Calculated properties

| compound | symmetry | system | method | cell volume per atom [Å^3/atom] | observed |
|---|---|---|---|---|---|
| monoclinic InBi3S6 | P21/m, #11 | - | r²SCAN+rVV10 | 25.1 | - |
| monoclinic DyNaO2 | C2/c, #15 | - | r2SCAN | 13.6 | - |
| low-temperature clinopyroxene VLiSi2O6 | - | - | r²SCAN+U | 10.3 | volume = 10.24 Å³/atom (113 K, diffraction) |
| NaOCN | Cm | no spin | r2SCAN | 13.7 | - |
| monoclinic magnesium selenite | C2/c, #15 | - | HSE06 | 13.9 | - |
| triclinic SiAs4Se8 | P-1, #2 | - | r²SCAN+rVV10 | 28.0 | - |
| monoclinic iridium diboride | C2/m, #12 | - | r2SCAN | 9.4 | - |
| monoclinic Cd2Si2AsP3 | C2, #5 | - | r2SCAN | 21.9 | - |